First-principles data

| formula | space group | case | functional | result | experiment |
|---|---|---|---|---|---|
| C1 Ge1 Si2 | Pmc2_1 | - | DFT-r2SCAN | lattice constant a 3.451 Å; lattice constant b 6.095 Å; lattice constant c 11.42 Å | - |
| Bi1 Cu1 Pd1 Se3 | P2_12_12_1 | - | DFT-HSE06 | lattice constant a 5.199 Å; lattice constant b 8.040 Å; lattice constant c 13.57 Å; density 7.213 g/cm³; mean distance to the nearest neighbour 2.476 Å; shortest distance between two atoms 2.411 Å | a = 5.005, b = 7.992, c = 13.597 Å (diffraction, on the paper's own axes) |
| Pt2 Sn3 | P6_3/mmc | vanadium atom occupying a Sn lattice site (6-fold site), x_V = 16.7% | DFT-r2SCAN | lattice constant a 4.347 Å; lattice constant c 12.82 Å; mean distance from the doped site to its 6 nearest neighbours 2.837 Å; change in volume per atom -2.855 % | - |
| C1 Lu2 P2 Sr2 | P-6m2 | -0.75% biaxial strain in the (0001) plane, indexed on the ordered cell | DFT-PBEsol | lattice constant a 4.024 Å; lattice constant c 12.46 Å | - |
| chalcopyrite ZnSnAs2 | - | Cu atom occupying a Zn lattice site, 1-in-8 replacement | DFT-r2SCAN | lattice constant a 5.834 Å; lattice constant c 11.79 Å; mean distance from the doped site to its 4 nearest neighbours 2.377 Å; change in volume per atom -0.842 % | - |
| Ag1 La2 Si2 | C2/m | - | DFT-PBEsol | lattice constant a 11.03 Å; lattice constant b 4.427 Å; lattice constant c 11.05 Å; density 6.273 g/cm³; mean distance to the nearest neighbour 2.735 Å; β of the conventional cell 119.9 ° | - |
| zinc-blende HgTe | - | - | DFT-r2SCAN | lattice constant a 6.578 Å | a = 6.453 Å |
| Ni1 Re3 Si4 Y2 | P-4m2 | - | DFT-r2SCAN | lattice constant a 4.021 Å; lattice constant c 10.21 Å; density 9.127 g/cm³; mean distance to the nearest neighbour 2.545 Å; mean distance from Re to its 4 nearest neighbours 2.420 Å | - |
| Mg2Pt5Sb | Pbam | Pb substituting for Sb, 1 in 4 | DFT-r2SCAN | lattice constant a 5.671 Å; lattice constant b 11.14 Å; lattice constant c 4.054 Å; mean distance from the doped site to its 12 nearest neighbours 2.890 Å; change in volume per atom 0.464 % | - |
| Cd4 Se1 Te3 | Pc | S atom occupying a Te lattice site (site 2 of 3), 1-in-12 replacement | DFT-r2SCAN | lattice constant a 7.817 Å; lattice constant b 9.104 Å; lattice constant c 7.818 Å; mean distance from the doped site to its 4 nearest neighbours 2.590 Å; change in volume per atom -1.997 % | - |
| Mo3 Ti5 | Pmm2 | Ta atom occupying a Ti lattice site (site 1 of 4), 1-in-20 replacement | DFT-r2SCAN | lattice constant a 3.177 Å; lattice constant b 6.361 Å; lattice constant c 6.476 Å; mean distance from the doped site to its 14 nearest neighbours 2.989 Å; change in volume per atom 0.064 % | - |
| Co1 Cu5 Y6 | Immm | - | DFT-r2SCAN | lattice constant a 4.866 Å; lattice constant b 6.879 Å; lattice constant c 14.59 Å; density 6.191 g/cm³; mean distance to the nearest neighbour 2.946 Å; shortest distance between two atoms 2.924 Å | - |
| Al3 Cu1 Ti2 | P6_3/mmc | - | DFT-r2SCAN | lattice constant a 5.154 Å; lattice constant c 7.874 Å | - |
| Ag1 Au3 La2 | Fmmm | - | DFT-r2SCAN | lattice constant a 7.450 Å; lattice constant b 9.547 Å; lattice constant c 16.43 Å | - |
| Ni2 Pd1 Zn3 | - | (110)-oriented film, ~8 Å thick | DFT-PBEsol | lattice constant a 3.900 Å; lattice constant b 9.653 Å; mean distance to the nearest neighbour 2.460 Å; height between the outermost atoms 6.016 Å | - |
| Nb15 Rh1 | Pm-3m | Sc atom occupying a Nb lattice site (site 4 of 4), 1-in-30 replacement | DFT-r2SCAN | lattice constant a 6.574 Å; mean distance from the doped site to its 8 nearest neighbours 2.894 Å; change in volume per atom 0.643 % | - |